DFT results

DFT-LDA run on Ge2MoSi2W [#65], +2.25% shear strain between [100] and [010] finished: theoretical VBM–CBM gap = 0.00 eV
PBE+D3(BJ) run on S2Se2TaW [#156], +1.5% uniaxial strain along [11-20], other dimensions held finished: theoretical VBM–CBM gap = 0.00 eV
r2SCAN meta-GGA run on N6Nb3Ta2V [#156], P3m1 order with 5% unlike pairs finished: theoretical VBM–CBM gap = 0.00 eV
DFT (PBEsol) run on C4NbTa3 [#25], +1% uniaxial strain along [001] finished: theoretical VBM–CBM gap = 0.00 eV
HSE06@PBE run on Mo2S3Se [#156], +1.6% biaxial strain in the (0001) plane finished: theoretical VBM–CBM gap = 0.99 eV; vs experimental value: Mo2S3Se (alloy, P63/mmc): optical gap 1.79 eV (1 layer, photoluminescence)
SCAN run on GeO8Si2Sn [#5], +2.4% biaxial strain in the (100) plane, other dimensions held finished: theoretical VBM–CBM gap = 3.83 eV
r2SCAN meta-GGA run on FKNb4O5 [#123], +5.4% shear strain between [100] and [001] finished: theoretical VBM–CBM gap = 0.00 eV
DFT (PBEsol) run on Ge3Si3Sn2 [#6], +1.2% biaxial strain in the (001) plane finished: theoretical VBM–CBM gap = 0.00 eV